Calculated properties

[r2SCAN+D3] Li2MoO3(TeO3) [P21/c]: cell volume per atom = 11.9 Å³ per atom [observed: volume 12.17 Å³/atom (293 K, diffraction)]
[DFT (PBEsol)] La3LuSe6 [Pnnm]: cell volume per atom = 26.2 Å³ per atom [observed: volume 26.68 Å³/atom (193 K, diffraction)]